DFT results

DFT (PBE) predicts that Hf6TaC7 (space group C2/m, #12) has an average volume per atom of 12 A^3/atom.
PET-OMat-S (machine-learned potential) gives Ti2CSi (space group Pmmn, #59) an average volume per atom of 13 A^3/atom.
PET-OMAD-S+D3(BJ) (machine-learned potential) predicts that Sr2TiHfO6 (space group Amm2, #38) (+2% biaxial strain in the (001) plane) has an average volume per atom of 13 A^3/atom.
DFT (LDA) gives lonsdaleite (C) (space group P6_3/mmc, #194) (at 6 GPa) an average volume per atom of 6 A^3/atom. In experiments on C (P63/mmc) at ambient pressure, the volume is 5.66 Å³/atom (diffraction).
SevenNet-l3i5 (machine-learned potential) gives HfNbVSi6 (space group P2, #3) an average volume per atom of 15 A^3/atom.
vdW-DF-cx gives Ti2IrCo2Al (space group Amm2, #38) (+1.5% biaxial strain in the (100) plane) an average volume per atom of 13 A^3/atom.
DFT (PBEsol) gives Hf2Mo3N5 (space group I4/mmm, #139) an average volume per atom of 11 A^3/atom.
DFT (PBE) gives VNb5N6 (space group P-6m2, #187) (-2% biaxial strain in the (11-20) plane) an average volume per atom of 10 A^3/atom.